Benchmark for DyCo2Si2 (I4/mmm)

Volume. Measurements give 14.71 Å³/atom (diffraction) and 15.10 Å³/atom (diffraction). Calculations give 14.54 Å³/atom with the RPA on the volume (on r2SCAN's orbitals), 14.68 Å³/atom with SevenNet-l3i5 (machine-learned potential), 14.36 Å³/atom with r2SCAN, 14.12 Å³/atom with PBEsol and 14.63 Å³/atom with PET-OMat-S (machine-learned potential).

Lattice constant a. Measurements give 3.936 Å (diffraction) and 3.885 Å (diffraction). Calculations give 3.828 Å with PBEsol.

Lattice constant c. Experiment gives 9.75 Å (diffraction). Calculations give 9.639 Å with PBEsol.